First-principles data

| Formula | Space group | Case | experimental value | Functional | Remark | Calculated E_gap [eV] |
|---|---|---|---|---|---|---|
| Cs2RbInF6 | Fm-3m | - | - | HSE06 hybrid DFT | - | 7.49 |
| Rb3VTe4 | I-43m | on the lattice of K3VTe4 | - | GW (G0W0@r2SCAN) | - | 2.09 |
| monoclinic yttrium oxyorthogermanate | C2/c | - | - | GGA-PBEsol | - | 4.12 |
| orthorhombic Fe4GaIr2Ru2Ti4Zn3 | Fmm2 | under 4 GPa pressure | - | GGA-PBEsol | - | 0.00 |
| rhombohedral Co3CuTaTi | R3m | - | - | HISS+SOC | - | 0.00 |
| monoclinic CrH6Li3 | C2/m | - | - | HSE06 hybrid DFT | - | 3.79 |
| cubic Mo3Sb | Pm-3n | +3% biaxial strain in (001), no Poisson relaxation | - | SCAN | - | 0.00 |
| monoclinic Hf2O8TaTi | C2/m | - | - | HSE06 hybrid DFT | - | 2.28 |
| monoclinic Ag2CuO4Ru | P2/m | constrained to the FeAg2CuO4 lattice | - | PBEsol+DMFT | - | 0.00 |
| ZnMgSe2 | Pmc21 | - | - | GW (G0W0@r2SCAN) | - | 3.40 |
| cubic O6Pb3W | Fm-3m | - | - | DFT-LDA | - | 0.00 |
| trigonal MoNi2S2Se4 | P3m1 | constrained to the V2MoS2Se4 lattice | - | r2SCAN meta-GGA | - | 0.00 |
| trigonal Cd2P2Sr | P-3m1 | - | band gap 1.29 eV (a direct gap, at 298 K, by photoluminescence, on a powder) | HSE06 hybrid DFT | - | 1.52 |
| trigonal O6RuSrTe | P312 | (0001)-plane biaxial strain: -1.5% | - | HISS | - | 2.97 |
| monoclinic C15H7Cl2N4O2 | P21/c | under 2 GPa pressure | - | DFT-LDA | - | 0.32 |
| orthorhombic AsHgP | I212121 | - | - | HSE06 hybrid DFT | - | 0.00 |
| rhombohedral Sb3ScSe6 | R-3m | - | - | r2SCAN-L | doubtful: the gap is so narrow that the bands may be crossed or inverted | 0.12 |
| rhombohedral AsB2Bi | R3m | -2% [11-20] uniaxial strain | - | r2SCAN meta-GGA | doubtful: the gap is so narrow that the bands may be crossed or inverted | 0.12 |
| trigonal Co2La6Pt | P-31m | - | - | HISS | - | 0.00 |
| palmierite-type Ba3Nb2O8 | - | (0001)-plane biaxial strain: -0.5% | - | HSE06 hybrid DFT | - | 6.17 |
| Ba2InP2 | Cmc21 | +1% biaxial strain in the (001) plane | - | MVS | - | 0.00 |
| HfTi2SiO8 | Immm | on the lattice of HfSn2SiO8 | - | r2SCAN meta-GGA | - | 2.17 |
| trigonal Re2S4Se2Ti | P3m1 | - | - | optB88-vdW | - | 0.00 |
| monoclinic MgMoSe4 | P2/c | - | - | HSE06 hybrid DFT | - | 0.00 |